DFT results

Within DFT-PBE, Cu₄InGa₃O₈ (space group P3̄m1) (-1.5% biaxial strain parallel to (0001)) is found to have a strain normal to the (0001) plane of 0.692 %.
Within DFT-PBEsol, h-MgO (space group P63/mmc) is found to have a calculated smallest direct gap of 3.284 eV. In the lab, MgO (Fm-3m) shows a band gap of 7.8 eV (direct).
CH (space group P-3m1) (+4.5% shear strain between [11-20] and [1-100]) was studied in PBE+D3(BJ), where its lowest optical phonon at the zone centre (negative if imaginary) equals 1121 cm⁻¹ and its mean electronic relative permittivity equals 3.504.
HfTiN2 (space group Pmmn) (-2% biaxial strain in the (001) plane) was studied in DFT-PBE, where its longest distance from N to its first shell of neighbours equals 2.272 Å and its strain normal to the (001) plane equals 1.397 %.
Within DFT-PBE, A15 Zr3Au (space group Pm-3n) (+2% biaxial strain in the (110) plane) is found to have a density of states within about 0.2 eV of the Fermi level of 1.102 states/eV per atom, an energy relative to the unstrained cell of 9.148 meV/atom and a mean in-plane stress, positive in tension of 3.431 GPa.
PdNiGe₂ (space group P2₁/m) (+2% biaxial strain parallel to (001)) was studied in DFT-PBEsol, where its longest distance from Ni to its first shell of neighbours equals 2.941 Å and its strain normal to the (001) plane equals -2.431 %.
Within DFT-r2SCAN, TiWN₂ (space group R3̄m) is found to have a density of states within about 0.2 eV of the Fermi level of 0.497 states/eV per atom and a mean Fermi velocity of 6.180 10⁵ m/s.
Within DFT-r2SCAN, a two-dimensional crystal of titanium dibromide is found to have an electron effective mass of 1.26 m_e.
Na3CaLaSe4 (space group P-43m) was studied in SevenNet-l3i5 (machine-learned potential), where its formation energy equals -1.3 eV/atom.
Within DFT-HSE06, lithium cobalt phosphate (space group I4̄) is found to have a magnetic moment of 0.4 μB/atom. In the lab, LiCoPO4 (olivine, orthorhombic, Pnma) shows a saturation moment per atom of 0.5143 μB (along b, pulsed-field magnetization).
Ba₂ZrSnO₆ (space group P4/mmm) (+2.4% biaxial strain parallel to (110)) was studied in LAK, where its calculated band gap equals 3.7 eV. When unstrained BaZr0.5Sn0.5O3 (alloy, Pm-3m) is measured, the band gap is 4.2 eV (UV-vis diffuse reflectance at room temperature).
Within PET-OMat-S (machine-learned potential), InBSb₂ (space group P3m1) (remark: without LO-TO splitting) is found to have a highest zone-center phonon of 483 cm-1.
Within DFT-PBEsol, RuPdGe₂ (space group Pmc2₁) is found to have a calculated band gap of 0.0 eV.
trigonal Te (space group P3121) was studied in SCAN, where its lowest optical phonon at the zone centre (negative if imaginary) equals 78.06 cm⁻¹.
Fe₃Au₃O₈ (space group R32) (-2% biaxial strain parallel to (0001)) was studied in DFT-PBE, where its volume equals 12 Å³/atom.
Within DFT-PBE, nickel oxide (space group Fm3̄m) (+2.4% (001) biaxial strain, out-of-plane dimension fixed) (remark: not the ground state; doubtful) is found to have a density of states within about 0.2 eV of the Fermi level of 1.023 states/eV per atom, a mean Fermi velocity of 3.900 10⁵ m/s, a largest spin moment on one atom of 0.001 μB, an energy relative to the unstrained cell of 57.76 meV/atom, a mean in-plane stress, positive in tension of 13.90 GPa and a spin polarisation near the Fermi level of 8.54 %. Experiment gives unstrained NiO (Fm-3m) an ordered moment of 1.81 μB (for Ni, neutron diffraction).
Within DFT-PBE, Ge₂SiC (space group Pmm2) (-1% uniaxial strain parallel to [010]) is found to have a lowest optical phonon at the zone centre (negative if imaginary) of 129.4 cm⁻¹.
Within optB88-vdW, W2SSe3 (space group P-3m1) is found to have a calculated smallest direct gap of 1.417 eV.
beta-indium monoselenide (-4.5% (0001) biaxial strain, out-of-plane dimension fixed) was studied in PBE+D3 (remark: without LO-TO splitting), where its highest zone-center phonon equals 243 cm-1. As measured, unstrained InSe (P63/mmc) has a highest zone-centre phonon of 227 cm⁻¹ (micro-Raman at room temperature).
Within DFT-r2SCAN, RuPt (space group P6̄m2) (pressurized to 4 GPa) is found to have a volume of 14 Å³/atom.
Sc₄Ga₃BN₈ (space group Pm) (pressurized to 1.5 GPa) was studied in DFT-PBE, where its hole mass (harmonic mean over directions) equals 1.298 m_e.
silver indium selenide (space group R3̄m) was studied in DFT-PBE, where its density of states within about 0.2 eV of the Fermi level equals 0.311 states/eV per atom and its mean Fermi velocity equals 4.557 10⁵ m/s.
Within r2SCAN+rVV10, a two-dimensional crystal of In₄Te₂SeS (uniaxial Δa/a0 = +1.5%, with a the shortest lattice vector) (remark: doubtful) is found to have an electron affinity of 4.3 eV.
Within DFT-r2SCAN, Sn₃SeTe₂ (space group C2/m) (+1.6% strain along the [010] axis, no transverse cell relaxation) is found to have a mean distance to the nearest neighbour of 3.081 Å, a shortest distance from Sn to its first shell of neighbours of 3.030 Å and a longest distance from Sn to its first shell of neighbours of 3.238 Å.
Within DFT-PBEsol, TiPt₃Al₈ (space group C222) (lattice fixed to that of TiCu₃Al₈) is found to have a density of states within about 0.4 eV of the Fermi level of 0.477 states/eV per atom.
Within r2SCAN+D3(BJ), Hg3Bi2S2Cl8 (space group C2/m) (-1% biaxial strain in the (001) plane) is found to have a lattice constant a of 12.90 Å, a lattice constant b of 7.352 Å, a lattice constant c of 9.329 Å, a density of 5.734 g/cm³, a mean distance to the nearest neighbour of 2.585 Å and a shortest distance from Bi to its first shell of neighbours of 2.609 Å. As measured, Hg3Bi2S2Cl8 (C2/m) has a = 12.938, b = 7.383, c = 9.261 Å (on the paper's own axes). As measured, unstrained Hg3Bi2S2Cl8 (monoclinic) has a density of 5.744 g/cm³ (X-ray density).
ordered Mg₀.₅Cd₀.₅Se (space group P3m1) (lattice fixed to that of MgZnSe₂) was studied in DFT-PBE, where its mean distance to the nearest neighbour equals 2.523 Å and its mean distance from the Cd site to its 4 nearest neighbours equals 2.578 Å.
Within DFT-HSE06, wurtzite zinc selenide (space group P6₃mc) is found to have a calculated band gap of 2.5 eV. As measured, it has a band gap of 2.8 eV (wurtzite).
PbSi₃C₃Sn (space group P3m1) (+0.8% biaxial strain parallel to (0001)) was studied in DFT-r2SCAN (remark: doubtful: the k-mesh, or the interpolation on it, may be too coarse), where its density of states within about 0.2 eV of the Fermi level equals 0.185 states/eV per atom.
corundum-type gallium oxide (-1.5% uniaxial strain parallel to [11̄00]) was studied in HSE06@PBE, where its calculated smallest direct gap equals 4.624 eV. When unstrained Ga2O3 (α (corundum), R-3c) is measured, the smallest direct gap is 5.3 eV.
NiMoP2 (space group P63/mmc) (-1.2% uniaxial strain along [0001]) was studied in MACE-MPA-0 (machine-learned potential), where its energy relative to the unstrained cell equals 1.536 meV/atom and its uniaxial stress, positive in tension equals -3.103 GPa.
Within LAK, W₃Ru₃AlSi₂ (space group P6̄2m) (pressurized to 8 GPa) is found to have a density of states at the Fermi level of 0.702 states/eV per atom.